DFT results

Compound; Symmetry; System; Functional; Remark; Result; measured
Hf2ZrTaSe8; P2/m; -1% strain applied along the [010] axis; LDA; doubtful; D(E) averaged from about 0.4 eV below to about 0.4 eV above E_F 0.279 states/eV per atom; -
Sc2CO5; Imm2; -; SevenNet-l3i5+D3(BJ) (machine-learned potential); without LO-TO splitting; maximum zone-center phonon frequency (no LO-TO splitting) 1543 cm-1; -
ordered Zr0.4Ti0.6N; R-3m; (0001) biaxial strain, ε = -1%; AM05; -; atomic volume 10.2 A^3/atom; -
MgNiFe4O8; R3m; (0001) biaxial strain, ε = -1.6%; BLYP; not the ground state; total magnetic moment per atom 1.31 μB/atom; MgNiFe4O8 (alloy, Fd-3m): saturation moment per atom 0.2132 μB (nanostructure, 5 K, SQUID saturation magnetization)
YAuS3; C2/c; -; PET-MAD-S 1.6+D3(BJ) (machine-learned potential); -; atomic volume 22.6 A^3/atom; -
AlB3N4; Amm2; at 1.5 GPa; rVV10; -; computed energy gap 2.30 eV; -
Fe2Ir2O7; Fd-3m; -; PBE+U; -; largest local spin magnetic moment μ_spin 4.210 μB; -
ordered Ta0.5Nb0.5C; R-3m; (0001) biaxial strain, ε = -1.5%; PBEsol; -; "D(E) averaged from about 0.2 eV below to about 0.2 eV above E_F 0.340 states/eV per atom; average band velocity magnitude at E_F 7.495 10⁵ m/s"; -
GaAlBP3; C2221; under +1.5% shear between [010] and [001]; PBE0@PBE; -; computed energy gap 2.52 eV; -
FeSi-type cobalt monosilicide; -; P = 2 GPa; PBE; -; atomic volume 10.8 A^3/atom; -
Li2Zn2AlSb; R3m; -; LDA; -; D(E) averaged from about 0.2 eV below to about 0.2 eV above E_F 0.267 states/eV per atom; -
PbSnS2; P4mm; -; LDA; doubtful: it includes the strain energy of another functional's geometry; formation energy from the elements -0.43 eV atom⁻¹; -
NbTe2; -; sheet; AM05; -; WF 5.03 eV; -
AsTe; Fm-3m; +1% (111) biaxial strain, out-of-plane dimension fixed; PBE; -; "E(ε) − E(0) 1.974 meV per atom; average in-plane stress (tensile positive) 1.247 GPa"; -
hafnium germanate; Pnc2; -; HSE03; -; computed energy gap 4.47 eV; -
AgCuAl; Imm2; P = 6 GPa; SCAN; -; "D(E) averaged from about 0.2 eV below to about 0.2 eV above E_F 0.209 states/eV per atom; average band velocity magnitude at E_F 11.45 10⁵ m/s"; -
Ag2Cu2Al; I4mm; (001) biaxial strain, ε = -2.4%; SevenNet-0 (machine-learned potential); -; "E(ε) − E(0) 1.658 meV per atom; average in-plane stress (tensile positive) -0.715 GPa"; -
CSi3O8; R3m; -; LDA; -; effective mass of electrons 0.70 m₀; -
RbFeSi3O8; C2; -; PBE+U; -; atomic volume 15.8 A^3/atom; -
SRO; Pm-3m; fixed SrNbO3 cell; PBE; -; D(E) averaged from about 0.2 eV below to about 0.2 eV above E_F 0.316 states/eV per atom; -
fluorite-type cobalt disilicide; Fm-3m; (110) biaxial strain, ε = -0.75%; PET-MAD-S 1.6 (machine-learned potential); -; "E(ε) − E(0) 1.345 meV per atom; average in-plane stress (tensile positive) -2.294 GPa"; -
Hf3W3Al2C4; P3m1; -; PBEsol; -; "unit-cell parameter a 3.123 Å; cell parameter along the c axis 19.07 Å; mass per unit volume 12.26 g/cm³; average nearest-neighbor distance 2.290 Å"; -
ordered W0.5Mo0.5Si2; Cmme; -; PBEsol; -; formation energy from the elements -0.53 eV atom⁻¹; -
Fe3Sn; P63/mmc; FM spin arrangement; WC; doubtful: it includes the strain energy of another functional's geometry; formation energy from the elements 0.01 eV atom⁻¹; -